Simulation summary

- hexagonal lanthanum(III) chloride: DD-r²SCANH with spin-orbit coupling calculated band gap 7.05 eV [observed: band gap = 7.0 eV]
- Y2CdO2Br4 (P21/m): HSE06 hybrid DFT calculated band gap 4.23 eV